First-principles data

compound & symmetry & case & expt. & method & remark & result \\
\hline
Ta3FePd & Cmme & - & - & hybrid DFT (HSE06) & - & density of electronic states g(E) within roughly 0.4 eV on either side of the Fermi level 0.641 states/eV per atom; spin polarisation near the Fermi level -12.82 %; maximum site-projected spin moment 2.982 Bohr magnetons \\
Xe & Fm-3m & - & - & HSE06+D3 & - & V/N 72.0 Å³ per atom \\
Ba3ZnS4 & R-3c & - & - & hybrid DFT (HSE06) & - & electron effective mass 0.86 m_0 \\
NbRh2Fe & P4/mmm & - & - & hybrid DFT (HSE06) & - & net magnetic moment μ 0.91 Bohr magnetons per atom \\
Sr6TeS4Se & C2/m & at a pressure of 0.5 GPa & - & DFT (PBEsol) & - & computed minimum direct band gap 2.311 eV \\
ScInGaCrO6 & R3 & - & - & r²SCAN+rVV10 & - & maximum site-projected spin moment 2.560 Bohr magnetons \\
NbWTe4 & - & free-standing 2D crystal & - & WC & - & E_vac − E_F 5.04 eV \\
Cd3STe2 & Imm2 & -3% biaxial strain parallel to (001) & - & DFT (PBEsol) & - & V/N 29.9 Å³ per atom \\
VCu3 & Pm-3m & with the lattice vectors of VIr3 & - & DFT (PBEsol) & - & density of electronic states g(E) within roughly 0.2 eV on either side of the Fermi level 0.654 states/eV per atom; mean magnitude of the group velocity on the Fermi surface 3.686 10⁵ m/s; spin polarisation near the Fermi level -4.70 %; maximum site-projected spin moment 2.096 Bohr magnetons \\
In2Al6Sb5As3 & P3m1 & (0001) biaxial strain, ε_∥ = -1.5%, ε_⊥ = 0 & - & DFT (r2SCAN) & - & average nearest-neighbor distance 2.573 Å; minimum distance from As to its nearest neighbors 2.447 Å; first-shell As bond distance (max.) 2.646 Å \\
SiO2 & P-3m1 & - & SiO2 (P3221): volume = 12.55 Å³/atom (diffraction) & rVV10 & - & V/N 9.7 Å³ per atom \\
PtNi3Cu3Al & R3m & - & - & MACE-MPA-0 (machine-learned potential) & - & V/N 12.3 Å³ per atom \\
TaW2ReS8 & Cm & +2% [001] uniaxial strain & - & rev-vdW-DF2 & - & density of electronic states g(E) within roughly 0.4 eV on either side of the Fermi level 0.376 states/eV per atom; strain energy 4.144 meV/atom; uniaxial stress σ (positive in tension) 3.690 GPa \\
SrLa2SnO6 & R3 & +2% biaxial strain parallel to (0001) & - & hybrid DFT (HSE06) & - & strain perpendicular to the (0001) plane -2.266 % \\
CuInSn6 & R-3 & -3.6% [1-100] uniaxial strain & - & DFT (LDA) & - & uniaxial stress σ (positive in tension) 1.110 GPa \\
Mn2Co21B6 & Fm-3m & - & - & DFT (r2SCAN) & - & net magnetic moment μ 1.25 Bohr magnetons per atom \\
Hf6Al2PN & C2/m & - & - & PET-OMat-S (machine-learned potential) & - & compression modulus 130 GPa \\
SnGeSc4Se8 & R3m & - & - & PBEsol0 & - & computed bandgap 2.09 eV \\
Ag2HgSiSSe3 & Cm & - & - & DFT (PBEsol) & - & computed minimum direct band gap 0.229 eV \\
Co2Pt2Cu3 & R3m & - & - & DFT (r2SCAN) & - & net magnetic moment μ 0.57 Bohr magnetons per atom \\
PtCuNi2Al4 & Amm2 & - & - & MACE-MPA-0 (machine-learned potential) & doubtful: it relaxed to a cell whose proportions differ from the given one's by over 8% & isotropic shear modulus μ (Hill approximation) 48.03 GPa; aggregate Young's modulus Y (VRH) 131.1 GPa; VRH Poisson's ratio 0.365; longitudinal sound velocity v_l (polycrystalline) 5.394 km s⁻¹; polycrystalline transverse sound velocity 2.489 km s⁻¹; Debye temperature (elastic) 355.4 K \\
MnFe3B4 & C2/c & - & - & DFT (r2SCAN) & - & density of electronic states g(E) within roughly 0.4 eV on either side of the Fermi level 0.445 states/eV per atom; spin polarisation near the Fermi level -33.99 %; maximum site-projected spin moment 2.334 Bohr magnetons; ΔE relative to the Pmm2 configuration 4.781 meV/atom \\
L10 titanium aluminide & - & under uniaxial strain of +2.25% in the [110] direction, other dimensions fixed & - & DFT (r2SCAN) & - & density of electronic states g(E) within roughly 0.2 eV on either side of the Fermi level 0.825 states/eV per atom; mean magnitude of the group velocity on the Fermi surface 3.977 10⁵ m/s; strain energy 4.437 meV/atom; uniaxial stress σ (positive in tension) 4.276 GPa \\
NbPd2 & Immm & +2.4% biaxial strain in the (001) plane & - & hybrid DFT (HSE06) & - & computed bandgap 0.00 eV \\